When Ir2Y3Zn (space group P4/mmm) is calculated with DFT-r2SCAN, the atomic volume is 20.8 A^3/atom.

When BaCa3Zn2 (space group P4mm) is calculated with PET-OMat-S (machine-learned potential), the atomic volume is 33.5 A^3/atom.

When CdTe7Zn6 (space group R3m) is calculated with DFT-PBEsol, the formation energy from the elements is -0.39 eV atom⁻¹.

We ran HSE06+D3(BJ) on Sc2S2BrI (space group Pmm2) and found that its formation energy from the elements is -2.19 eV atom⁻¹.

When NbS (space group Cmcm) is calculated with DFT-PBEsol, the atomic volume is 15.1 A^3/atom. As measured, NbS (P-6m2) has a volume of 15.55 Å³/atom (diffraction).

We ran DFT-r2SCAN on Au2BaLaSn2 (space group P-3m1) (uniaxially strained by +1.5% along [0001]) and found that its avg. transverse strain εT is -0.368 %.

We ran DFT-PBEsol on Cl3Cs (space group R-3m) and found that its atomic volume is 47.7 A^3/atom.

When WZrSiGe (space group Pmm2) is calculated with DFT-r2SCAN, the calculated energy gap is 0.00 eV.

When B20 AlPt (shear strain of +2.25% between the [110] and [001] directions) is calculated with r²SCAN-L, the near-Fermi-level density of states (DOS, window half-width ≈ 0.2 eV) is 0.220 states/eV per atom, the E(ε) − E(0) is 1.747 meV atom⁻¹ and the τ is 1.671 GPa.

We ran DFT (LDA) on B12AsP (space group R3m) (remark: doubtful) and found that its harmonic mean of the directional hole effective masses is 0.763 m_0.

When Ga2Y (space group P6/mmm) is calculated with DFT-PBEsol, the basal-plane resistivity scaling figure of merit (ρ0λ) is 13.21 10⁻¹⁶ Ω m² and the ρλ along the c-axis is 17.18 10⁻¹⁶ Ω m².

When Al5As2P2Sb (space group R3m) is calculated with r²SCAN+D3(BJ)-ATM, the atomic volume is 22.9 A^3/atom.

When Ag2CaMg2 (space group I4/mmm) is calculated with DFT-PBEsol, the atomic volume is 22.8 A^3/atom.

We ran DFT-PBEsol on GeSi3 (space group P-4m2) (ε_biax = -1.5% in the (001) plane) and found that its lowest zone-center optical phonon frequency (negative if imaginary) is 111.2 cm⁻¹, its average lattice thermal conductivity at room temperature is 73.17 W m⁻¹ K⁻¹, its basal-plane (⊥ c) lattice thermal conductivity at room temperature is 74.91 W m⁻¹ K⁻¹, its c-axis component of the lattice thermal conductivity tensor at room temperature is 69.70 W m⁻¹ K⁻¹ and its κl,avg (300 K, no isotope scattering) is 80.73 W m⁻¹ K⁻¹. Experimentally, Si0.75Ge0.25 (alloy, amorphous) has a thermal conductivity of 0.76 W/(m K) (film, differential 3-omega) and a thermal conductivity of 0.76 W/(m K) (298 K, sputtered film, out-of-plane).

We ran r²SCAN+SOC on Mg3O4V (space group P2/c) (ε_biax = -3.6% in the (100) plane) and found that its magnetic moment per atom is 0.00 μB per atom.

We ran DFT-r2SCAN on AlFeO2Sr6 (space group Fm-3m) (uniaxial [111] strain of -1.5%, laterally clamped) (remark: doubtful; without LO-TO splitting) and found that its highest phonon wavenumber at q = 0 (without LO–TO splitting) is 305 cm⁻¹.

When Cu4Pt (space group C2/m) is calculated with vdW-DF3-opt2, the near-Fermi-level density of states (DOS, window half-width ≈ 0.2 eV) is 0.333 states/eV per atom.

When Cu2Pt (space group Fd-3m) is calculated with AM05+SOC (remark: doubtful: it includes the strain energy of another functional's geometry), the formation energy from the elements is -0.03 eV atom⁻¹.

When wurtz-stannite CdCu2S4Si (at 5 gigapascals) is calculated with DFT-r2SCAN, the length of lattice vector a is 7.482 Å, the b is 6.298 Å, the lattice parameter c is 6.145 Å, the mass density is 4.540 g/cc, the average nearest-neighbor distance is 2.197 Å and the minimum distance from Cd to its nearest neighbors is 2.495 Å. Measurements on CdCu2S4Si (Pmn21) find a = 7.609, b = 6.481, c = 6.249 Å (single crystal, 296 K, single-crystal XRD, on the paper's own axes). Measurements on CdCu2S4Si (orthorhombic, Pmn21) at ambient pressure find a density of 4.27 g/cm³ (X-ray density).

We ran MACE-MPA-0 (machine-learned potential) on Mg2Hg2SeTe3 (space group P3m1) and found that its bulk modulus K is 34 GPa.

When AgKO4Zn3 (space group Cm) (biaxially strained by +2.4% in the (010) plane, cell otherwise fixed) is calculated with DD-r²SCANH, the calculated energy gap is 2.28 eV.

When Cl6Cs2InLi (space group Fm-3m) is calculated with DD-r²SCANH, the calculated energy gap is 6.01 eV.

We ran DFT-PBEsol on Au3MgTi2 (space group P4/mmm) (remark: without LO-TO splitting) and found that its highest phonon wavenumber at q = 0 (without LO–TO splitting) is 248 cm⁻¹.

We ran optB88-vdW on Ga2SrY (space group Amm2) and found that its calculated energy gap is 0.00 eV.

We ran DFT-HSE06 on AgInTe2 (space group I-42d) (uniaxially strained by +2.25% along [110]) and found that its lowest zone-center optical phonon frequency (negative if imaginary) is 31.96 cm⁻¹.

We ran DFT-PBEsol on BO6RuSr2 (space group Fm-3m) (remark: not the ground state; doubtful) and found that its C11 is 108.9 GPa, its C12 is 245.9 GPa and its C44 is 140.3 GPa.

We ran DFT-HSE06 on CuIn3Lu (space group I4mm) and found that its near-Fermi-level density of states (DOS, window half-width ≈ 0.2 eV) is 0.192 states/eV per atom.

When Be2CdS5Zn2 (space group R3m) is calculated with SevenNet-l3i5 (machine-learned potential), the atomic volume is 18.9 A^3/atom.

We ran vdW-DF2 on Na4Ta3NbO12 (space group Im-3m) and found that its formation energy from the elements is -2.97 eV atom⁻¹.

When Nb5Si (space group Cmmm) is calculated with DFT-HSE06, the near-Fermi-level density of states (DOS, window half-width ≈ 0.4 eV) is 0.606 states/eV per atom.

When Be3N2 (space group P63/mmc) (biaxially strained by +2.4% in the (0001) plane, cell otherwise fixed) is calculated with PET-OMAD-S (machine-learned potential) (remark: without LO-TO splitting), the highest phonon wavenumber at q = 0 (without LO–TO splitting) is 1079 cm⁻¹.

We ran mBEEF on LaAuGa3 (space group I4mm) and found that its calculated energy gap is 0.00 eV.